We ran PET-OMAD-S (machine-learned potential) on rock-salt BaO (space group Fm-3m) and found that its bulk modulus is 73 GPa. When it is measured, the bulk modulus is 73.97 GPa (rock salt, 296 K, adiabatic, Hill average of single-crystal constants, ultrasonic pulse).
When WMo7N8 (space group Cm) is calculated with MACE-MPA-0 (machine-learned potential) (remark: doubtful), the bulk modulus is 370 GPa.
We ran PBEsol on rock-salt ZrN (space group Fm-3m) and found that its bulk modulus is 272 GPa. In the lab, it shows a bulk modulus of 248 GPa.
We ran CHGNet 0.3.0 (machine-learned potential) on Fe3O6Te (space group R3, no. 146) and found that its bulk modulus is 110 GPa.
We ran MACE-MPA-0 (machine-learned potential) on HgMgO2 (space group P3m1, no. 156) and found that its bulk modulus is 84 GPa.
We ran PBE on CuIn2LiS4 (space group I-4, no. 82) and found that its bulk modulus is 49 GPa.
We ran MACE-MPA-0 (machine-learned potential) on CoNiRu (space group C2/m, no. 12) and found that its bulk modulus is 228 GPa.
When I2SnSr (space group P-3m1, no. 164) is calculated with SevenNet-l3i5 (machine-learned potential), the bulk modulus is 19 GPa.
When HfTiC2 (space group P4/mmm) is calculated with PBEsol, the bulk modulus is 255 GPa.
We ran PBEsol on BC2P (space group Pmm2) and found that its bulk modulus is 262 GPa.
We ran PET-OMat-S (machine-learned potential) on Ag2TaTi (space group P2/m, no. 10) and found that its bulk modulus is 124 GPa.
When CuO3Zn2 (space group P63mc, no. 186) is calculated with SevenNet-0 (machine-learned potential), the bulk modulus is 127 GPa.
When AsN3Sc4 (space group Cm, no. 8) is calculated with PET-MAD-S 1.6 (machine-learned potential), the bulk modulus is 81 GPa.
When Fe4Pd (space group Fmmm) is calculated with MACE-MPA-0 (machine-learned potential), the bulk modulus is 183 GPa.
We ran MACE-MPA-0+D3(BJ) (machine-learned potential) on N4O6Ti5Zr (space group Cm, no. 8) and found that its bulk modulus is 163 GPa.
We ran PBE on cubic CdCl3Rb and found that its bulk modulus is 31 GPa.
When Ba2TaSnO6 (space group P4/mmm) is calculated with PBEsol, the bulk modulus is 135 GPa.
When Pb6S3SeTe2 (space group C2/m, no. 12) is calculated with PBE, the bulk modulus is 46 GPa.
When 3C-CSi is calculated with RPBE, the bulk modulus is 211 GPa. As measured, it has a bulk modulus of 224 GPa (β (cubic)).
We ran PET-OMat-S (machine-learned potential) on AlAgCu2 (space group P2/m) and found that its bulk modulus is 116 GPa.
We ran r2SCAN+rVV10 on GeS (space group Fm-3m, no. 225) and found that its bulk modulus is 71 GPa. When GeS (alpha-SnS type, Pnma) is measured, the bulk modulus is 40.7 GPa.
We ran MACE-MPA-0 (machine-learned potential) on CoNiPt2Si4 (space group Pm, no. 6) and found that its bulk modulus is 184 GPa.
When AlN (space group F-43m) is calculated with PBE+D3(BJ), the bulk modulus is 196 GPa. Experimentally, AlN (wurtzite, P63mc) has a bulk modulus of 208 GPa (powder, high-pressure XRD).
We ran LDA on rocksalt CHf (space group Fm-3m, no. 225) and found that its bulk modulus is 269 GPa. In experiments on it, the bulk modulus is 242 GPa (B1 NaCl, 298 K).